Computed values

Pb2Sn2SeSTe2 (Pm) / r²SCAN+rVV10+SOC / formation energy -0.42 eV/atom
Ga₂Se₂Te (I4₁md) / r²SCAN / unit-cell parameter a 7.342 Å / c lattice constant 10.82 Å / mass density 4.838 g/cm³ / nearest-neighbor distance averaged over all atoms 2.453 Å / distance from tellurium to the closest atom in its first coordination shell 2.569 Å / longest Te–X distance (X = first-shell neighbor) 2.569 Å [measured: a = 7.261, c = 10.72 Å (diffraction)]
LaPt2Cu (Cmmm) / PET-OMat-S (machine-learned potential) / volume per atom 18.6 Å³/atom
Ca₂MnAg₃Ge₄ (C222) / r²SCAN / formation energy -0.37 eV/atom
IrGe2 (Fm-3m), on the lattice of IrSn2 / MS0 / density of states N(E) averaged over approximately E_F ± 0.2 eV 0.479 states/eV per atom / Fermi-surface average of v_F 6.622 10⁵ m/s
Sr₆S₅Te (C2/m) / GGA-PBEsol / min. optical phonon freq. at Γ (imag. as negative) 79.42 cm-1 / relative permittivity ε_r (electronic contribution, averaged over directions) 5.127 / n_∞ (orientational average) 2.264
Na₂YBiTeSe₃ (Pm) / GGA-PBEsol / compression modulus 36 GPa
Pb2Sb2STe4 (R3m) / PBE0 / theoretical bandgap 0.85 eV